{"formula": "cubic BaF2", "sg": "Fm-3m", "case": "at 2 GPa", "xc": "DFT (PBEsol)", "cell parameter a [Å]": 6.070, "mass per unit volume [g/cm3]": 5.208, "mean NN distance [Å]": 2.628, "shortest Ba–neighbor distance in the first coordination shell [Å]": 2.628, "first-shell Ba bond distance (max.) [Å]": 2.628, "change in cell volume [%]": -2.964, "experiment": "BaF2 (Fm-3m) at ambient pressure: a = 6.2 Å (298 K), density = 4.9 g/cm³ (single crystal, Ce-activated)"}
{"formula": "epsilon-HfH2", "sg": "I4/mmm", "xc": "DFT (PBEsol)", "cell parameter a [Å]": 3.463, "lattice constant c [Å]": 4.220, "mass per unit volume [g/cm3]": 11.84, "mean NN distance [Å]": 2.028, "experiment": "a = 3.461, c = 4.395 Å (diffraction), density = 11.4 g/cm³"}